| compound | symmetry | system | functional | remark | result | lab value |
|---|---|---|---|---|---|---|
| As2 Ni1 | Fm-3m, no. 225 | - | MACE-MPA-0 (machine-learned potential) | - | arithmetic mean of the Voigt and Reuss shear moduli 20.71 GPa; Young's modulus (Voigt–Reuss–Hill average) 58.74 GPa; C11 168.1 GPa; C12 95.85 GPa; C44 14.01 GPa; ν (Hill average) 0.418 | - |
| Cd1 O3 Zr1 | R3c, no. 161 | uniaxial strain ε = -3% along [1-100] | PBE | - | CBM effective mass 0.42 m₀ | - |
| Al2 Ga1 In1 N4 | P-42m, no. 111 | - | PBE | - | volume 12 Å^3/atom | - |
| zinc-blende CdS | F-43m | - | PBEsol | - | extraordinary minus ordinary refractive index 0.000 | CdS (hexagonal, P63mc): size of the birefringence = 0.023 (at 589 nm) |
| Ga1 In1 P1 Sb1 | R3m, no. 160 | -1.5% (0001) biaxial strain, out-of-plane dimension fixed | PET-OMAD-S (machine-learned potential) | - | lowest q = 0 optical phonon frequency ν<sub>opt</sub> (minus sign if imaginary) 31.31 cm⁻¹ | - |
| Cd1 Cl2 | R-3m, no. 166 | +1.5% [1-100] uniaxial strain, lateral dimensions fixed | PBE+D3(BJ) | - | calculated minimum vertical band gap 3.553 eV | unstrained Cd1 Cl2 (R-3m): band gap = 6.4 eV (single crystal, near-normal-incidence reflectance) |
| MnV | Pm-3m | - | LDA | - | near-Fermi-level density of states (DOS, window half-width ≈ 0.2 eV) 0.350 states/eV per atom; avg. Fermi velocity v<sub>F</sub> 5.430 10⁵ m/s; arithmetic mean of the Voigt and Reuss shear moduli 130.1 GPa; Young's modulus (Voigt–Reuss–Hill average) 338.9 GPa; C11 558.3 GPa; C12 150.5 GPa | - |
| Mo3Se5S | - | sheet | PW91 | - | calculated bandgap 1.5 eV | - |
| zinc-blende ZnS | F-43m, no. 216 | +1.6% biaxial strain parallel to (001) | PBEsol | - | crystal density 4.156 g/cm3; average nearest-neighbour interatomic distance 2.330 angstrom; shortest S nearest-neighbour distance 2.330 angstrom; longest S–neighbour distance in the first coordination sphere 2.330 angstrom; out-of-plane strain normal to (001) -1.968 % | unstrained ZnS (sphalerite, F-43m): density = 4 g/cm³ (specific gravity) |
| C5 Hf1 Nb5 | Cm, no. 8 | - | PET-OMat-S (machine-learned potential) | - | arithmetic mean of the Voigt and Reuss shear moduli 146.8 GPa; Young's modulus (Voigt–Reuss–Hill average) 360.6 GPa | - |
| La2 Li2 Mn3 O10 | I4/mmm, no. 139 | - | PBE+U | - | formation enthalpy -2.5 eV atom⁻¹ | - |
| Cu1 Nb1 O3 | R-3c, no. 167 | - | PBEsol | - | formation enthalpy -2.0 eV atom⁻¹ | - |
| Bi1 Ge2 Sb3 Te8 | - | sheet, biaxially strained in plane by +1.5% | PBE | - | elastic strain energy 3.075 meV atom⁻¹; mean normal membrane stress (tension positive) 1.461 N/m | - |
| α-cristobalite SiO<sub>2</sub> | - | - | PBE | - | relative total energy (C2/c phase taken as zero) -1.86 meV atom⁻¹ | - |
| Pb3 S2 Se1 | P-3m1, no. 164 | +1.5% [0001] uniaxial strain, lateral dimensions fixed | PBE | - | lowest q = 0 optical phonon frequency ν<sub>opt</sub> (minus sign if imaginary) -27.13 cm⁻¹ | - |
| Al8 As10 Ga1 In1 | Cm, no. 8 | -1% biaxial strain parallel to (100) | PBE | - | volume 24 Å^3/atom | - |
| Ge2 In1 Sb1 Te5 | P3m1, no. 156 | - | LDA | - | formation enthalpy -0.1 eV atom⁻¹ | - |
| O6 Pb1 Sn1 Ti2 | P4/mmm, no. 123 | - | MACE-MPA-0+D3(BJ) (machine-learned potential) | - | arithmetic mean of the Voigt and Reuss shear moduli 92.63 GPa; Young's modulus (Voigt–Reuss–Hill average) 239.6 GPa; C11 317.4 GPa; C12 130.6 GPa; C13 131.1 GPa; C33 317.7 GPa | - |
| HfTiN2 | P4/mmm | - | MS2 | - | near-Fermi-level density of states (DOS, window half-width ≈ 0.2 eV) 0.391 states/eV per atom; avg. Fermi velocity v<sub>F</sub> 7.721 10⁵ m/s | - |
| CuGaAsCl | Cc | +1.5% uniaxial strain along [010] | LDA | - | calculated minimum vertical band gap 0.400 eV | - |
| C1 K2 O3 | P6<sub>3</sub>/mmc, no. 194 | - | r²SCAN | - | calculated bandgap 4.1 eV | - |
| B2Nb2SO7 | Cm | -1% biaxial strain in the (010) plane | PBE | - | CBM effective mass 2.13 m₀ | - |
| Al2 C3 Cs3 Nb1 | P-62m, no. 189 | - | RPBE | doubtful: it includes the strain energy of another functional's geometry | formation enthalpy 0.4 eV atom⁻¹ | - |
| Al1 Li1 O2 | P4<sub>1</sub>2<sub>1</sub>2, no. 92 | +1.6% biaxial strain parallel to (001) | LDA | - | calculated bandgap 4.5 eV | - |
| Al1 Cu2 O4 Sc1 | C2/m, no. 12 | +2.25% shear, axes [010] and [100] | PBEsol | - | average nearest-neighbour interatomic distance 1.882 angstrom; shortest Cu nearest-neighbour distance 1.845 angstrom; longest Cu–neighbour distance in the first coordination sphere 1.847 angstrom | - |
| Ga1 In2 N4 Y1 | Pm, no. 6 | - | MACE-MPA-0 (machine-learned potential) | - | volume 15 Å^3/atom | - |
| Co1 Cu3 | Pm-3m, no. 221 | - | PBE | - | near-Fermi-level density of states (DOS, window half-width ≈ 0.2 eV) 1.060 states/eV per atom; avg. Fermi velocity v<sub>F</sub> 2.173 10⁵ m/s; spin polarisation near the Fermi level -71.85 %; maximum atom-resolved spin moment 1.400 Bohr magnetons | - |
| BaCaTi2O6 | P4/mmm | +1% uniaxial strain along [110] | GW (G0W0@PBE) | - | calculated minimum vertical band gap 3.439 eV | - |
| Sn | P6<sub>3</sub>/mmc, no. 194 | - | LDA | - | lowest q = 0 optical phonon frequency ν<sub>opt</sub> (minus sign if imaginary) 27.63 cm⁻¹ | - |
| B2 Fe1 | Pnma, no. 62 | +2% (010) biaxial strain, out-of-plane dimension fixed | r²SCAN | - | elastic strain energy 12.96 meV atom⁻¹; average in-plane stress (tensile positive) 14.16 GPa | - |
| Te1 Zn1 | F-43m, no. 216 | - | PBE | - | arithmetic mean of the Voigt and Reuss shear moduli 22.45 GPa; Young's modulus (Voigt–Reuss–Hill average) 57.70 GPa; C11 64.48 GPa; C12 34.83 GPa; C44 29.65 GPa | shear modulus = 23.5 GPa, Young's modulus = 61.1 GPa, C11 = 71.3 GPa (300 K), C12 = 40.9 GPa (cubic), C44 = 31.1 GPa (cubic, single crystal, 298 K) |
| tetragonal ZrOS | P4/nmm, no. 129 | uniaxial strain ε = +1% along [110] | PBEsol | doubtful | static dielectric constant ε<sub>0</sub> 22 | - |